Simulation summary

LDA gives orthorhombic ordered Si₀.₅Ge₀.₅ (#44) a volume of 22.1 Å³ per atom.
rMS-RPBEl predicts that tetragonal NbPd₂ (#139) has a volume of 15.8 Å³ per atom.
GGA-PBEsol predicts that rhombohedral Ga₇P₂Bi₂Sb₃ (#160) has a volume of 26.9 Å³ per atom.
r²SCAN predicts that tetragonal La₂Zn₂AsSbO₂ (#99) has a volume of 20.2 Å³ per atom.
r2SCAN-L predicts that TaWMo2N4 (P-3m1) (at 12 GPa) has a volume of 10.0 Å³ per atom.
r2SCAN+D3(BJ) gives triclinic Nb₂TiSnS₈ (#2) (-1.5% uniaxial strain along [001]) a volume of 20.5 Å³ per atom.
SCAN predicts that rhombohedral BiInTe₂ (#166) has a volume of 33.1 Å³ per atom.
GGA-PBEsol predicts that Eu3InO (Pm-3m) has a volume of 24.0 Å³ per atom.
PBEsol+D3(BJ) predicts that body-centered cubic sulfur(VI) fluoride has a volume of 12.1 Å³ per atom. When SF6 (C2/m) is measured, the volume is 12.64 Å³/atom (diffraction).
r²SCAN gives tetragonal Nb₂MoCu (#123) a volume of 15.9 Å³ per atom.
r²SCAN predicts that monoclinic In₂Al₂N₃P (#8) (+0.5% uniaxial strain along [001]) has a volume of 15.1 Å³ per atom.
GGA-PBEsol gives tetragonal ordered Zr₀.₅Ti₀.₅NiGe₂ (#99) (at 20 GPa) a volume of 13.4 Å³ per atom.